Calculated properties

- PdSb2 (space group Pnnm), +2.4% uniaxial strain along [010], other dimensions held: r2SCAN (remark: without LO-TO splitting) highest optical phonon frequency at Γ 185 cm^-1
- InAl3P3Bi (space group P3m1), at 3 GPa: N12 DOS near EF (about ±0.2 eV) 0.124 states/eV per atom
- CaYPt2Cd (space group C2): HSE06 volume per atom 22.0 Å³/atom
- B2 YIn (space group Pm-3m): r2SCAN mass density 6.384 g cm⁻³, mean nearest-neighbor separation 3.253 Å, cell length a 3.756 Å, mean distance between the indium site and the 8 closest atoms 3.253 Å; vs expt.: a = 3.806 Å (CsCl type, 298 K)
- I2O2Pb2Zn (space group C2/m), with the lattice vectors of Pb2CdO2I2: r2SCAN+rVV10 lowest zone-center optical phonon frequency (negative if imaginary) 42.57 cm^-1
- CsKScBiTe4 (space group P2/m): r2SCAN+D3(BJ) ΔHf -1.11 eV/atom
- AgCuIn2Te4 (space group I-42m), +2% biaxial strain in the (001) plane: r2SCAN volume per atom 32.5 Å³/atom
- yttrium scandium indium nitride (YSc3In2N6) (space group P2/m): rVV10 average electron effective mass 0.23 m0
- Na3MoO3F3 (space group R3), -3% biaxial strain in the (0001) plane: r2SCAN volume per atom 12.7 Å³/atom; vs expt.: unstrained Na3MoO3F3 (R3): volume 13.31 Å³/atom (diffraction)
- Cl6GeKLi (space group F-43m): PBEsol (remark: doubtful) mh* (harmonic average over directions) 1.246 m0
- gold indium selenide (AuInSe4) (space group C2/m): HSE06 (remark: doubtful: it relaxed to a cell whose proportions differ from the given one's by over 8%) Debye temperature derived from elastic moduli 163.2 K
- CrS2 (space group P-3m1): rVV10 net spin moment 0.69 μ_B/atom
- Ru4GeSi3 (space group R3), at 4 GPa: HISS calculated lowest direct band-gap energy E_dir 1.058 eV
- V-Mo compound V2Mo3 (space group R-3m): PET-OMat-S (machine-learned potential) C44 94.53 GPa, polycrystalline Poisson's ratio ν (Hill average) 0.351, polycrystalline longitudinal sound velocity 6.098 km/s, aggregate shear-wave velocity VS 2.918 km/s, Debye temperature derived from elastic moduli 398.0 K
- ordered Cd0.25Zn0.75S0.75Se0.25 (space group R3m): PET-OMat-S+D3(BJ) (machine-learned potential) C44 22.88 GPa, polycrystalline Poisson's ratio ν (Hill average) 0.326, polycrystalline longitudinal sound velocity 4.712 km/s, aggregate shear-wave velocity VS 2.393 km/s, Debye temperature derived from elastic moduli 286.9 K
- HfCu4ZnAl2 (space group P4/mmm): PBEsol (remark: without LO-TO splitting) highest optical phonon frequency at Γ 300 cm^-1